Calculated properties

Q: What does HSE06 give for Ca2 Fe1 Ir1 O6 [P2₁/c]?
A: The theoretical electronic band gap is 1.30 eV.

Q: What does r2SCAN give for Co1 F6 Pt1 [R3̄]?
A: The largest site-resolved magnetic moment is 2.61 μB, the magnetization is 0.36 T and the energy of the lowest non-ferromagnetic order relative to the ferromagnetic state is 2 meV per magnetic atom.

Task: estimate the Boltzmann equation in r²SCAN+U+rVV10 result for Cu1 I2 O6 [P2₁].
Answer: coherence fraction κ_C/κ_L at 300 K (r2SCAN+U, BTE) 16.52 % and average phonon linewidth-to-frequency ratio at 300 K from r2SCAN+U+vdW 3.07 %

Q: What does Boltzmann equation in r²SCAN+rVV10 give for SnP2S6 [R3]?
A: The fraction of the phonon thermal conductivity carried by interband tunneling at 300 K (r2SCAN BTE) is 1.19 %, the ratio of maximum to minimum directional lattice thermal conductivity at 300 K from the Boltzmann transport equation with the r2SCAN functional is 4.98, the κ_lat along the lowest-conductivity axis (T = 300 K, r2SCAN+rVV10) is 1.52 W/m-K, the average frequency-normalised phonon broadening at 300 K from r2SCAN including dispersion interactions is 1.2 % and the average lattice thermal conductivity at 300 K from the Boltzmann transport equation with r2SCAN is 5.55 W/m-K.

Q: What does r²SCAN, intrinsic part, bands filled at 300 K give for Ag5 Au4 Zn2 [P1̄]?
A: The spin Hall conductivity σ_SH from the r2SCAN meta-GGA is 331 ħ/e S/cm and the collinear spin Hall conductivity from r2SCAN with spins parallel to the spin current is 146 ħ/e S/cm.

Task: estimate the r2SCAN result for Al1 Ni2 Y2 [Immm].
Answer: volume 18.7 Å^3/atom

Q: What does r²SCAN+U with independent particles and r²SCAN+U's gap give for Mn1 O4 W1 [P2/c]?
A: The variation of the optical absorption onset with polarisation is 0.15 eV, the ion-clamped dielectric constant within the independent-particle approximation (IPA) is 5.53, the abs. coeff. (589 nm) is 0.00 per μm and the theoretical maximum solar cell efficiency for a film 30 nm thick is 4.5 %.
Measurements on it find an electronic permittivity of 6.25 (monoclinic wolframite-type, single crystal, along c, 10 K, polarized infrared reflectivity).

Task: estimate the r2SCAN result for Ni3Cu5 [Cmmm].
Answer: second-highest principal plasma energy divided by the highest 1, solar absorptivity of a planar surface 32 %, visible light transmittance of a film 200 nm thick 0.00 %, localised surface plasmon Q factor (−ε_1/ε_2) for 555 nm light 0.42, reflectance at 555 nm 60 % and difference in reflectivity between polarization directions at a wavelength of 555 nm 1 points

Q: What does DD-RSH-CAM with spin-orbit coupling give for O12 Pb4 Ti1 Zr3 [I4mm]?
A: The theoretical electronic band gap is 3.50 eV.

Q: What does Boltzmann equation in the hybrid HSE06 give for Cr1 O6 Re1 Sr1 [P312] (temperature: 300)?
A: The mean frequency-normalised phonon linewidth at 300 K from HSE06 Boltzmann transport is 1.67 % and the HSE06 BTE fraction of phonon thermal conductivity arising from intermode tunneling at 300 K is 3.66 %.

Q: What does r²SCAN+rVV10 give for Ga2 Te2 Y7 [Imm2] (remark: the magnetic order is undecided)?
A: The net spin moment is 0.00 μB per atom.

Task: estimate the HSE06 result for Zn₂SiO₄-III.
Answer: theoretical electronic band gap 4.71 eV
In the lab, Zn2SiO4 (willemite, R-3) shows a band gap of 5.4 eV.